tetragonal strontium gallium phosphide SrGaP (P4/nmm, no. 129) was studied in vdW-DF-cx, where its density of electronic states g(E) within roughly 0.2 eV on either side of the Fermi level equals 0.220 states/eV per atom.
Within AM05, tetragonal K$_{3}$O$_{4}$Br (I4/mmm, no. 139) is found to have a density of electronic states g(E) within roughly 0.2 eV on either side of the Fermi level of 1.616 states/eV per atom.
Within LDA+SOC, CdAs2 (P-3m1) is found to have a density of electronic states g(E) within roughly 0.2 eV on either side of the Fermi level of 0.354 states/eV per atom and an average Fermi velocity of 8.364 10⁵ m/s.
MnP-type PtGe (Pnma, no. 62) (+1.5% biaxial strain in the (100) plane, other dimensions held) was studied in vdW-DF2, where its density of electronic states g(E) within roughly 0.2 eV on either side of the Fermi level equals 0.400 states/eV per atom, its strain energy E$_{s}$ equals 4.318 meV atom⁻¹ and its mean in-plane normal stress in the tension-positive convention equals 2.287 GPa.
ZrTaSnS6 (P3m1) (on the lattice of ZrTaSnSe6) was studied in HSE12s+SOC, where its density of electronic states g(E) within roughly 0.2 eV on either side of the Fermi level equals 0.257 states/eV per atom.
Cr3Ir (Pm-3n) was studied in r2SCAN+SOC, where its density of electronic states g(E) within roughly 0.2 eV on either side of the Fermi level equals 1.348 states/eV per atom.
Within r²SCAN, monoclinic tantalum oxide Ta$_{6}$O (C2/m, no. 12) (+1.2% biaxial strain in the (001) plane) is found to have a density of electronic states g(E) within roughly 0.2 eV on either side of the Fermi level of 0.488 states/eV per atom, a strain energy E$_{s}$ of 4.640 meV atom⁻¹ and a mean in-plane normal stress in the tension-positive convention of 3.795 GPa.
RuB (P63/mmc) was studied in SOGGA, where its density of electronic states g(E) within roughly 0.2 eV on either side of the Fermi level equals 0.756 states/eV per atom and its average Fermi velocity equals 3.920 10⁵ m/s.
Within mBEEF, CsCl-type MnPd (+2% biaxial strain in the (110) plane) (remark: not the ground state) is found to have a density of electronic states g(E) within roughly 0.2 eV on either side of the Fermi level of 0.506 states/eV per atom, a spin polarization ratio near the Fermi energy of -38.54 % and a largest atomic spin magnetic moment of 4.239 μ_B. Experiment gives unstrained MnPd (CuAuI type, P4/mmm) an ordered moment of 4.4 μB (for Mn, 298 K, neutron diffraction).
orthorhombic intermetallic Ru$_{3}$Zn (Pmmm, no. 47) was studied in r²SCAN, where its density of electronic states g(E) within roughly 0.2 eV on either side of the Fermi level equals 0.909 states/eV per atom, its average Fermi velocity equals 4.186 10⁵ m/s, its polarization-averaged intraband plasma energy equals 6.278 eV and its product of resistivity and electron mean free path, averaged over directions equals 6.502 10⁻¹⁶ Ω m².
Within MS-PBEl, rhombohedral In$_{4}$NAs$_{2}$P (R3m, no. 160) is found to have a density of electronic states g(E) within roughly 0.2 eV on either side of the Fermi level of 0.092 states/eV per atom.
Within r2SCAN+SOC, tetragonal intermetallic Mg$_{3}$Y (I4/mmm, no. 139) is found to have a density of electronic states g(E) within roughly 0.2 eV on either side of the Fermi level of 0.577 states/eV per atom.
NiSi2P3 (Imm2) (+3% uniaxial strain along [100]) was studied in LDA, where its density of electronic states g(E) within roughly 0.2 eV on either side of the Fermi level equals 0.276 states/eV per atom and its uniaxial stress (+ tensile, − compressive) equals 3.707 GPa.
Within r²SCAN, orthorhombic niobium chromium silicide NbCr$_{2}$Si (Ama2, no. 40) (on the lattice of Ta2NbSi) is found to have a density of electronic states g(E) within roughly 0.2 eV on either side of the Fermi level of 0.640 states/eV per atom, a spin polarization ratio near the Fermi energy of 23.32 % and a largest atomic spin magnetic moment of 3.329 μ_B.
Within LDA, cubic intermetallic AgAuSn (F$\bar{4}$3m, no. 216) is found to have a density of electronic states g(E) within roughly 0.2 eV on either side of the Fermi level of 0.379 states/eV per atom and an average Fermi velocity of 10.72 10⁵ m/s.
tetragonal LaRu$_{2}$SiAs (I4mm, no. 107) (at 4 GPa) was studied in LDA, where its density of electronic states g(E) within roughly 0.2 eV on either side of the Fermi level equals 0.439 states/eV per atom.
orthorhombic vanadium hydride VH (Cccm, no. 66) (on the lattice of TaH) was studied in GGA-PBEsol, where its density of electronic states g(E) within roughly 0.2 eV on either side of the Fermi level equals 0.506 states/eV per atom and its average Fermi velocity equals 3.105 10⁵ m/s.
Within GGA-PBEsol, orthorhombic intermetallic TiCrMo (Imma, no. 74) is found to have a density of electronic states g(E) within roughly 0.2 eV on either side of the Fermi level of 0.590 states/eV per atom.
tetragonal yttrium zinc nickel germanide YZnNiGe$_{2}$ (I$\bar{4}$m2, no. 119) was studied in OFR2, where its density of electronic states g(E) within roughly 0.2 eV on either side of the Fermi level equals 0.233 states/eV per atom.
trigonal intermetallic NiRu$_{2}$Al$_{3}$ (P$\bar{3}$m1, no. 164) was studied in GGA-PBEsol, where its density of electronic states g(E) within roughly 0.2 eV on either side of the Fermi level equals 0.234 states/eV per atom, its polarization-averaged intraband plasma energy equals 5.007 eV, its ab-plane unscreened plasma frequency equals 5.213 eV, its Drude ħω_p (c-axis component) equals 4.566 eV, its product of resistivity and electron mean free path, averaged over directions equals 14.81 10⁻¹⁶ Ω m² and its basal-plane ρλ equals 13.85 10⁻¹⁶ Ω m².
face-centered cubic Ag (+1.6% uniaxial strain along [111], other dimensions held) was studied in r²SCAN, where its density of electronic states g(E) within roughly 0.2 eV on either side of the Fermi level equals 0.260 states/eV per atom, its average Fermi velocity equals 14.65 10⁵ m/s, its polarization-averaged intraband plasma energy equals 9.269 eV, its ab-plane unscreened plasma frequency equals 9.289 eV, its Drude ħω_p (c-axis component) equals 9.230 eV and its product of resistivity and electron mean free path, averaged over directions equals 8.588 10⁻¹⁶ Ω m². In the lab, unstrained Ag (Fm-3m) shows a plasma energy of 9.2 eV (optical constants), a plasma energy of 8.9 eV (Drude fit to optical data) and a plasma energy of 9 eV (approximate, Drude plasma energy).
K2NbRuO6 (P4/mmm) was studied in revTPSS, where its density of electronic states g(E) within roughly 0.2 eV on either side of the Fermi level equals 0.381 states/eV per atom, its spin polarization ratio near the Fermi energy equals 12.05 % and its largest atomic spin magnetic moment equals 0.653 μ_B.
hexagonal intermetallic AuZn (P$\bar{6}$m2, no. 187) was studied in HSE12s, where its density of electronic states g(E) within roughly 0.2 eV on either side of the Fermi level equals 0.336 states/eV per atom.
Within vdW-DF3-opt1, cubic calcium indium nitride Ca$_{3}$InN (Pm$\bar{3}$m, no. 221) is found to have a density of electronic states g(E) within roughly 0.2 eV on either side of the Fermi level of 0.705 states/eV per atom.